Simulation summary

rhombohedral KYS2 in R-3m was studied in DFT (PBEsol), where its incompressibility equals 47 GPa.
orthorhombic VW2MoC4 in Pmm2 was studied in r2SCAN meta-GGA, where its incompressibility equals 360 GPa.
hexagonal niobium diboride was studied in DFT (PBEsol), where its incompressibility equals 303 GPa.
Within DFT (PBEsol), half-Heusler TiNiGe in F-43m is found to have an incompressibility of 160 GPa.
Experiment gives CsCaF3 (Pm-3m) a bulk modulus of 50.9 GPa (from measured elastic constants). cubic perovskite CsCaF3 in Pm-3m was studied in DFT (PBEsol), where its incompressibility equals 53 GPa.
In2PN in P-4m2 was studied in PET-OMAD-S (machine-learned potential), where its incompressibility equals 91 GPa.
Within DFT (PBEsol), NiRuAl2 in Fm-3m is found to have an incompressibility of 196 GPa.
Within MACE-MPA-0 (machine-learned potential), hexagonal TaNbC2 in P-6m2 is found to have an incompressibility of 304 GPa.
When SiC (F-43m) is measured, the bulk modulus is 228 GPa (zinc-blende (B3, 3C), powder, 300 K, in situ synchrotron XRD). 3C-carborundum was studied in PET-OMAD-S (machine-learned potential), where its incompressibility equals 213 GPa.
Within DFT (PBEsol), cubic Pb4TeSe3 in Pm-3m is found to have an incompressibility of 51 GPa.
orthorhombic Si2CSn in Fmm2 (-1% uniaxial strain along [001]) was studied in DFT (PBEsol), where its incompressibility equals 102 GPa.
Experimentally, VB2 (P6/mmm) at ambient pressure has a bulk modulus of 322 GPa. Within PET-OMAD-S (machine-learned potential), AlB2-type vanadium diboride in P6/mmm (at 10 GPa) is found to have an incompressibility of 290 GPa.
cubic Cu3SbTe4 in P-43m was studied in DFT (PBEsol), where its incompressibility equals 53 GPa.
rhombohedral AlBN2 in R3m was studied in DFT (PBEsol), where its incompressibility equals 256 GPa.
Within DFT (PBE), cubic BeAlNi2 in Fm-3m is found to have an incompressibility of 167 GPa.
Measurements on BaS (Fm-3m) find a bulk modulus of 55.6 GPa. Within DFT (PBE), rock-salt BaS in Fm-3m is found to have an incompressibility of 42 GPa.
In the lab, GaP (F-43m) shows a bulk modulus of 88.8 GPa. Within DFT (PBEsol), zinc-blende GaP in F-43m is found to have an incompressibility of 85 GPa.
cubic Cs3Bi (caesium bismuthide) in Fm-3m was studied in DFT (PBEsol), where its incompressibility equals 10 GPa.
Within DFT (PBEsol), trigonal Nb2TiC3 in P-3m1 is found to have an incompressibility of 301 GPa.
hexagonal TiWAlC in P-6m2 was studied in PET-OMAD-S (machine-learned potential), where its incompressibility equals 169 GPa.
Within MACE-MPA-0 (machine-learned potential), TiAlN2 in P-4m2 is found to have an incompressibility of 183 GPa.
Within PET-OMAD-S (machine-learned potential), tetragonal SrHBr (strontium hydride bromide) in P4/nmm is found to have an incompressibility of 36 GPa.
In experiments on unstrained CdTe (F-43m), the bulk modulus is 42.9 GPa. zinc blende cadmium(II) telluride in F-43m (+3.6% biaxial strain in the (001) plane) was studied in DFT (PBEsol), where its incompressibility equals 37 GPa.
Within PET-OMAD-S (machine-learned potential), 3R-calcium digermanide is found to have an incompressibility of 52 GPa.